Simulation summary

Calculations on Ti6Y2N (P-3m1) with r²SCAN (remark: doubtful: the average over energy may be far from the value at the Fermi level itself, and can even change the other way) yield an electronic DOS in a window of about ±0.2 eV centered on the Fermi energy of 1.019 states/eV per atom.

Calculations on Mg2ZnTe3 (Immm) with OFR2 (remark: doubtful: it includes the strain energy of another functional's geometry) yield a formation energy of -0.63 eV per atom.

With GFN1-xTB (tight binding), we obtain for Al4BP5 (I-4m2) a G_Hill of 41.42 GPa, a Young's modulus (Voigt–Reuss–Hill average) of 106.3 GPa, an elastic stiffness c11 of 143.2 GPa, an elastic stiffness c12 of 37.67 GPa, an elastic stiffness c13 of 61.22 GPa and an elastic stiffness c33 of 130.0 GPa.

With LDA, we obtain for HfZrMg4 (Immm) a computed band-gap energy of 0.00 eV.

Calculations on V6AlGa (Amm2) with r²SCAN yield an electronic DOS in a window of about ±0.2 eV centered on the Fermi energy of 0.652 states/eV per atom.

With HSE06, we obtain for Sc6AsP2Sb3 (C2/m) ((010) biaxial strain, ε_∥ = -1.5%, ε_⊥ = 0) an electronic DOS in a window of about ±0.4 eV centered on the Fermi energy of 0.144 states/eV per atom, an energy relative to the unstrained structure of 6.490 meV per atom and an average in-plane normal stress (+ tensile, − compressive) of -3.257 GPa.

Calculations on C4H6N6S3 (C2/c) with r2SCAN+rVV10 yield a computed band-gap energy of 1.90 eV.

With vdW-DF-C09, we obtain for RuNi3Cu4 (Cmm2) (sheared by +3.38% between the [010] and [100] axes) an electronic DOS in a window of about ±0.2 eV centered on the Fermi energy of 1.226 states/eV per atom, a spin polarisation near the Fermi level of -28.80 % and a largest single-site spin moment (m_max) of 0.326 μ_B.

Calculations on SrAg2GeS2Se2 (P21212) with r²SCAN yield a computed band-gap energy of 0.65 eV.

With r²SCAN, we obtain for Ba3Ga2Ge2 (Immm) an a-axis length of 4.336 Å, a b-axis length of 5.086 Å, a c of 19.80 Å, a D_calc of 5.300 g/cc and a ⟨d_NN⟩ of 2.947 Å.

Calculations on Ca2Rh (I4/mcm) with PET-OMat-S (machine-learned potential) yield a G_Hill of 19.29 GPa, a Young's modulus (Voigt–Reuss–Hill average) of 50.34 GPa, an energy difference ΔE with respect to the Fm-3m phase of -104.0 meV per atom, a Poisson's ratio from the Hill-averaged bulk and shear moduli of 0.305, an aggregate compressional wave velocity V_P of 4.208 km/s and an isotropic aggregate V_S of 2.230 km/s.

With WC, we obtain for FeNi2 (P-3m1) a volume of 10.7 Å³/atom.

With vdW-DF3-opt1, we obtain for Cs3AsO2S2 (Imm2) a CBM effective mass of 0.41 m_e.

With PBEsol, we obtain for IrPt (I41/amd) (fixed IrCo cell) a ⟨d_NN⟩ of 2.561 Å and a mean Pt-site bond distance (CN = 12) of 2.582 Å.

With PET-OMat-S (machine-learned potential), we obtain for Hf6SnBi2 (P-62m) (remark: without LO-TO splitting) a highest Γ-point phonon frequency of 231 cm⁻¹.

With PBEsol, we obtain for La3Rh2ZnGa2 (Ima2) a formation energy of -0.58 eV per atom.

With PBEsol, we obtain for CdAu2Ga (P63/mmc) a volume of 18.3 Å³/atom.

With G0W0+BSE, we obtain for Ba6TiO8 (Fm-3m) a BSE refractive index at 589 nm of 2.071.

With HSE06, we obtain for Zr2GeC MAX phase a computed band-gap energy of 0.00 eV.

With N12, we obtain for Al4As3Sb (R3m) (+2% uniaxial strain along [0001]) a volume of 24.1 Å³/atom.

With r²SCAN, we obtain for Ba6NiCu (P-31c) a volume of 50.3 Å³/atom.

Calculations on Pd3Au3In2 (Pmmm) (uniaxial [001] strain of -1%) with TASK yield a spectral reflectance at 589 nm of 60.79 %, a refractive index at 589 nm of 2.429, an imaginary part of the refractive index at 589 nm of 3.609, a refractive index at 193 nm of 1.442 and an imaginary part of the refractive index at 193 nm of 1.729.

Calculations on MnPtCo3Ni3 (Amm2) (+1.5% biaxial strain in the (010) plane) with BEEF-vdW yield an electronic DOS in a window of about ±0.2 eV centered on the Fermi energy of 1.021 states/eV per atom, a spin polarisation near the Fermi level of -42.94 % and a largest single-site spin moment (m_max) of 3.218 μ_B.

Calculations on ScMnAu2 (P4/mmm) with r²SCAN (remark: not the ground state) yield an electronic DOS in a window of about ±0.2 eV centered on the Fermi energy of 0.602 states/eV per atom, a ⟨v_F⟩ of 5.946 10⁵ m/s, a spin polarisation near the Fermi level of 2.48 % and a largest single-site spin moment (m_max) of 4.222 μ_B.

With PBEsol+DMFT, we obtain for Ba2MnTeO6 (P4/mmm) a maximum long-time d-shell magnetic moment in the paramagnetic phase of 4.188 μ_B and a max. d-shell μ_inst of 4.285 μ_B.

With PET-OMat-S (machine-learned potential), we obtain for Cu3Bi (Pmmn) a volume of 16.4 Å³/atom.

With PBEsol, we obtain for HfWO4 (I-4m2) an electronic DOS in a window of about ±0.2 eV centered on the Fermi energy of 0.451 states/eV per atom.

With PBEsol, we obtain for Au4SnGeSb2 (Imma) (Imma ordered phase, 62% dissimilar pairs) a bulk elastic modulus of 94 GPa.

Calculations on PdPtB (Cm) with TM (remark: doubtful: it includes the strain energy of another functional's geometry) yield a formation energy of -0.25 eV per atom.

With r²SCAN, we obtain for TaTiW2Si4C8 (Cm) a volume of 11.8 Å³/atom.

With TM, we obtain for Ti4Ga2Sn5Ge (Cm) a computed band-gap energy of 0.00 eV.

Experiment gives unstrained Li3In2 (R-3m) a = 4.748, c = 14.74 Å (diffraction). Calculations on Li3In2 (R-3m) ((0001) in-plane biaxial strain of -0.5%) with r²SCAN yield an a-axis length of 4.705 Å, a c of 14.59 Å, a D_calc of 4.460 g/cc, a ⟨d_NN⟩ of 2.826 Å, a minimum first-shell distance around Li of 2.776 Å and a distance from Li to its farthest first-shell neighbor of 3.286 Å.